Crystal, Symmetry, Method, net magnetic moment μ [μB/atom], experimental value
antiferrodistortive EuTiO3, -, HSE06, 0.00, "saturation moment per atom = 1.346 μB (perovskite, slightly tetragonal at low temperature, powder, SQUID magnetometry)"
RbPd3Tl, #166, r2SCAN, 0.00, -
CsPbBr3, R-3m, HSEsol, 0.00, -
SrBeSiO4, #82, r2SCAN, 0.00, -
VF2, P42/mnm, r²SCAN+U, 0.00, -
MnF3, #140, r²SCAN+U, 1.00, -
ScMn2FeIr4, Cmmm, r2SCAN, 1.64, -